Simulation summary

TiSrO3 (Pm-3m), on the lattice of SrHfO3
functional: PBE+SOC
calculated smallest direct gap: 1.914 eV
measured: unstrained TiSrO3 (Pm-3m): smallest direct gap = 3.85 eV (spectroscopic ellipsometry at room temperature)

GeSiN2O (Cm)
functional: PBE0
calculated smallest direct gap: 6.319 eV

alpha-cristobalite GeO2 (P41212), -1.2% biaxial strain in the (001) plane
functional: PBE+D3(BJ)
calculated smallest direct gap: 3.146 eV
measured: unstrained GeO2 (rutile, P42/mnm): band gap = 4.68 eV (10 K, optical absorption)

Li2HOI (Pnma), +5.4% shear strain between [100] and [010]
functional: PBE0@PBE
calculated smallest direct gap: 6.108 eV

SrC2N2S2 (C2/c), -2% biaxial strain in the (001) plane
functional: HSE06@PBE
calculated smallest direct gap: 5.054 eV

Zn3As2S2Cl8 (C2/m)
functional: PBE+D3(BJ)
calculated smallest direct gap: 2.399 eV

LuPb2TaO6 (R3), on the lattice of LaPb2TaO6
functional: HSEsol
calculated smallest direct gap: 3.280 eV

MgZnCl4 (P-4m2)
functional: r2SCAN+D3(BJ)
calculated smallest direct gap: 4.835 eV

ordered Mg0.5Zn0.5F2 (Cmmm), +1.5% shear strain between [010] and [001]
functional: GW (G0W0 from PBE)
calculated smallest direct gap: 8.849 eV

cubic perovskite SnCaO3 (Pm-3m)
functional: GGA-PBEsol
remark: doubtful
calculated smallest direct gap: 2.594 eV

TiSnPb2O6 (Pmm2), +6.75% shear strain between [100] and [010]
functional: revPBE
calculated smallest direct gap: 1.937 eV

CoAuCs2F6 (Fm-3m)
functional: TPSS
calculated smallest direct gap: 0.867 eV

ZnCa2N2 (I4/mmm), +1.6% biaxial strain in the (001) plane
functional: HSE06@PBE
calculated smallest direct gap: 2.070 eV
measured: unstrained ZnCa2N2 (crystalline ZnCa2N2, I4/mmm): smallest direct gap = 1.9 eV (powder)

Sr2Br3I (P-6m2), +2.25% biaxial strain in the (10-10) plane
functional: HSE06@PBE
calculated smallest direct gap: 3.957 eV

rhodochrosite (MnCO3), -0.5% biaxial strain in the (10-10) plane
functional: LDA+U
calculated smallest direct gap: 3.759 eV

Nb2Pd3Se8 (Pbam)
functional: r2SCANh
calculated smallest direct gap: 1.224 eV

B1 ZnO
functional: LDA+U
calculated smallest direct gap: 2.012 eV
measured: ZnO (P63mc): band gap = 3.44 eV (0 K, direct)

Zr2GeSiO8 (P3), +1.5% uniaxial strain along [11-20], other dimensions held
functional: PBE+SOC
calculated smallest direct gap: 4.878 eV

TiPbO3 (Amm2)
functional: r²SCAN
calculated smallest direct gap: 2.706 eV

ordered Rb0.5Li0.5F (C2/c), +2% uniaxial strain along [100], other dimensions held
functional: HSE06@PBE
calculated smallest direct gap: 8.535 eV

C2SiN4 (Pm)
functional: HSE06@PBE
calculated smallest direct gap: 4.077 eV

MoSSe, sheet
functional: revPBE
calculated smallest direct gap: 1.700 eV

Na2ClI (R-3m), on the lattice of Ag2ClI
functional: r2SCAN+D4
calculated smallest direct gap: 4.382 eV

SnZrHfS6 (P3m1), +1.5% biaxial strain in the (0001) plane
functional: PBE+D3(BJ)
calculated smallest direct gap: 1.406 eV

La2TeO6 (R-3)
functional: LAK
calculated smallest direct gap: 5.070 eV
measured: La2TeO6 (P212121): band gap = 4.3 eV (powder, diffuse reflectance)

Sn4ZrS8Se2 (P3m1), +1% biaxial strain in the (0001) plane
functional: HSE06@PBE
calculated smallest direct gap: 1.959 eV

GeSi2O6 (C222), +2% uniaxial strain along [010]
functional: GGA-PBE
calculated smallest direct gap: 4.396 eV

ordered Ga0.5Al1.5O3 (R3)
functional: PBE0@PBE
calculated smallest direct gap: 7.435 eV
measured: Ga0.5Al1.5O3 (alloy, R-3c): band gap = 7.88 eV (film, XPS energy-loss onset)

SnGeN2 (Ima2)
functional: GGA-PBE
calculated smallest direct gap: 1.539 eV

ScB5N6 (P3m1)
functional: GW (G0W0 from PBE)
calculated smallest direct gap: 2.947 eV

TiMnO3 (R3c), at 8 GPa
functional: GGA-PBEsol
calculated smallest direct gap: 0.710 eV

Al2YN3 (P3m1)
functional: HSE06@PBE
calculated smallest direct gap: 3.757 eV